Simulation summary

When cubic ordered Zr0.5Ti0.5O2 [F-43m] is calculated with PBE, the calculated smallest direct gap is 3.882 eV. Measurements on Zr0.5Ti0.5O2 (alloy, Pbcn) find a band gap of 3.65 eV (diffuse reflectance at room temperature).

We ran PET-OMat-S (machine-learned potential) on monoclinic Ge2SiN4 [Pm] and found that its formation energy is -0.44 eV/atom.

We ran PET-OMat-S (machine-learned potential) on cubic scandium antimonide [Fm-3m] (at the lattice parameters of ScBi) and found that its shear modulus (Hill average) is 28.00 GPa, its Young's modulus (Hill average) is 70.69 GPa, its elastic constant C11 is 104.8 GPa, its elastic constant C12 is 21.94 GPa and its elastic constant C44 is 21.43 GPa.

When rhombohedral ordered RuGe0.75Si0.25 [R3] is calculated with SCAN (remark: doubtful: the gap is so narrow that the bands may be inverted), the hole mass (harmonic mean over directions) is 1.349 m_e.

We ran r²SCAN+D3(BJ) on orthorhombic silver(II) fluoride ([100] axis strained uniaxially by -2%) and found that its volume is 13.6 Å³/atom. In experiments on unstrained AgF2 (Pbca), the volume is 13.80 Å³/atom (diffraction).

We ran LAK on orthorhombic ZrMo2TiSi4 [Pmm2] and found that its density of states within about 0.2 eV of the Fermi level is 0.436 states/eV per atom.

When tetragonal Li4NbO4 [I4/m] is calculated with PBEsol, the volume is 10.5 Å³/atom.

We ran r2SCAN on cubic potassium hexaiodorhenate [Fm-3m] (remark: not the ground state) and found that its Poisson's ratio (Hill average) is 0.302, its longitudinal speed of sound in a polycrystal is 2.072 km/s, its transverse speed of sound in a polycrystal is 1.105 km/s and its elastic Debye temperature is 106.6 K.

We ran r2SCAN on hexagonal ordered Sn0.75Si0.25 [P-6m2] and found that its volume is 31.2 Å³/atom.

When monoclinic GaAlSe3 [C2/m] is calculated with MACE-MPA-0+D3(BJ) (machine-learned potential), the shear modulus (Hill average) is 26.16 GPa and the Young's modulus (Hill average) is 68.77 GPa.

We ran PBE on Sc2Ge2Te5 [P-3m1] (remark: doubtful: it includes the strain energy of another functional's geometry) and found that its formation energy is -0.68 eV/atom.

We ran PBEsol on Al2InGa3As6 [P31m] (-0.8% biaxial strain in the (0001) plane) (remark: without LO-TO splitting) and found that its highest zone-center phonon is 367 cm-1.

When monoclinic ordered As2S1.5Se1.5 [Cm] (under biaxial strain of -0.75% in the (100) plane) is calculated with MACE-MPA-0+D3(BJ) (machine-learned potential), the energy relative to the unstrained cell is 0.561 meV/atom and the mean in-plane stress, positive in tension is -0.526 GPa.

We ran PBE on orthorhombic Fe5Ni [Cmmm] and found that its lattice constant a is 4.025 Å, its lattice constant b is 12.06 Å, its lattice constant c is 2.874 Å, its density is 8.044 g/cm³, its mean distance to the nearest neighbour is 2.464 Å and its shortest distance from Fe to its first shell of neighbours is 2.459 Å.

We ran revPBE+D3(BJ) on cubic barium hexaboride [Pm-3m] (under biaxial strain of -1.5% in the (111) plane) (remark: without LO-TO splitting) and found that its highest zone-center phonon is 1199 cm-1.

When WC-type vanadium nitride is calculated with vdW-DF-cx (remark: without LO-TO splitting), the highest zone-center phonon is 608 cm-1.

When ZrTiGe2 [Pmma] is calculated with PET-OMat-S (machine-learned potential), the volume is 17.9 Å³/atom.

We ran PBEsol on cubic Lu4PN3 [Pm-3m] and found that its volume is 14.8 Å³/atom.

When KRb3Ni2O4 [Amm2] is calculated with PBE, the lattice constant a is 5.935 Å, the lattice constant b is 5.941 Å, the lattice constant c is 13.07 Å, the density is 3.438 g/cm³, the mean distance to the nearest neighbour is 2.165 Å and the shortest distance from O to its first shell of neighbours is 1.697 Å.

When cubic MoNiSi [F-43m] is calculated with PBEsol, the bulk modulus is 199 GPa.

We ran PET-OMat-S (machine-learned potential) on tetragonal ordered W0.2Mo0.8 [I4/m] (under biaxial strain of +1.5% in the (100) plane) and found that its energy relative to the unstrained cell is 9.476 meV/atom and its mean in-plane stress, positive in tension is 6.250 GPa.

When NbN [Fm-3m] is calculated with rSCAN, the density of states within about 0.2 eV of the Fermi level is 0.454 states/eV per atom.

We ran SevenNet-l3i5+D3(BJ) (machine-learned potential) on K2MnF4 [I4/mmm] (+1.5% uniaxial strain along [110], other dimensions held) and found that its energy relative to the unstrained cell is 0.760 meV/atom and its uniaxial stress, positive in tension is 0.946 GPa.

We ran PBE on orthorhombic ordered Hf0.5Zr0.5Se2 [Pmmn] and found that its volume is 24.1 Å³/atom.

When orthorhombic Al4P2AsSb [Pmm2] is calculated with PBEsol, the formation energy is -0.38 eV/atom.

When Ti3IrSi4 [Pm] (-3% uniaxial strain along [001], other dimensions held) is calculated with PBEsol, the density of states within about 0.2 eV of the Fermi level is 0.521 states/eV per atom, the energy relative to the unstrained cell is 8.996 meV/atom and the uniaxial stress, positive in tension is -7.049 GPa.

We ran PBE on cubic Pd2AgLi [Fm-3m] (at the lattice parameters of Pd2AgCu) and found that its mean Fermi velocity is 3.589 10⁵ m/s.

When wurtzite Si0.5Ge0.5 [P63mc] (under biaxial strain of +1% in the (0001) plane) is calculated with LDA, the volume is 21.4 Å³/atom.

We ran r²SCAN+D3(BJ)-ATM on tetragonal KLaHf2O6 [P4/mmm] (at a pressure of 1.5 GPa) and found that its lowest optical phonon at the zone centre (negative if imaginary) is -41.83 cm⁻¹.

We ran r2SCAN on tetragonal TiSnS4 [I-4] and found that its volume is 27.0 Å³/atom.

When trigonal GeSSe [P3m1] is calculated with LDA, the lowest optical phonon at the zone centre (negative if imaginary) is 130.7 cm⁻¹.

When MgZn3O4 [Cm] (+1.2% biaxial strain in the (100) plane) is calculated with PBEsol (remark: without LO-TO splitting), the highest zone-center phonon is 533 cm-1.